Q: What does PBE+D3(BJ) give for the tungsten platinum sulfide WPtS4 in P-6m2?
A: The volumetric mass density is 7.782 g/cm³, the mean nearest-neighbor separation is 2.423 Å, the unit cell dimension a is 3.243 Å, the lattice parameter c is 11.88 Å and the average distance from the Pt site to its 6 nearest neighbors is 2.419 Å.

Task: estimate the WC result for CSiTaZr in R3m.
Answer: DOS within ~0.2 eV of E_F 0.688 states/eV per atom and average v_F 3.753 10⁵ m/s

Task: estimate the GFN1-xTB (tight binding) result for beta-Si3N4 in P63/m (at 3 GPa).
Answer: reciprocal of the direction-averaged inverse hole effective mass 1.656 m_0

Q: What does DFT-PBE give for IrFe2Pt intermetallic in P4/mmm?
A: The DOS within ~0.4 eV of E_F is 0.813 states/eV per atom and the largest local magnetic moment (spin contribution) is 2.782 μ_B.
In the lab, FePt0.5Ir0.5 (alloy) shows an ordered moment of 3 μB (powder, for Fe, neutron diffraction).

Q: What does CHGNet 0.3.0 (machine-learned potential) give for the cobalt nickel silicide CoNiSi4 in P4/mmm ((001) plane strained biaxially by +1.5%)?
A: The strain energy E_s is 1.716 meV per atom and the mean in-plane stress (negative in compression) is 0.645 GPa.

Q: What does DFT-PBEsol give for BaBiMnP in I-4m2 (in the unit cell of BaMnPSb)?
A: The calculated energy gap is 0.00 eV.

Q: What does DFT-PBE give for Y2ScInN4 in R-3m (+3% biaxial strain in the (10-10) plane, other dimensions held) (remark: doubtful)?
A: The effective mass of electrons is 0.41 m_0.

Q: What does rev-vdW-DF2 give for HgSnSTe in Amm2?
A: The average volume per atom is 26.6 Å³ per atom.

Q: What does PET-OMAD-S (machine-learned potential) give for rock-salt ClLi in Fm-3m ((110) plane strained biaxially by -2%) (remark: without LO-TO splitting)?
A: The ω_max(Γ) is 246 cm^-1.
Experiment gives ClLi (Fm-3m) a highest zone-centre phonon of 201 cm⁻¹ (film, far-infrared transmission).

Task: estimate the DFT-r2SCAN result for the hafnium zirconium nitride HfZrN in Pm.
Answer: formation energy from the elements -1.42 eV per atom

Task: estimate the WC result for InAlPAs in R3m (-2% biaxial strain in the (0001) plane).
Answer: calculated smallest valence-to-conduction band gap at the same k-point 0.672 eV

Q: What does SevenNet-l3i5 (machine-learned potential) give for AgCrTe2 in R3m (+2% biaxial strain in the (0001) plane)?
A: The frequency of the lowest Γ-point optical mode (negative values denote imaginary frequencies) is 54.78 cm^-1.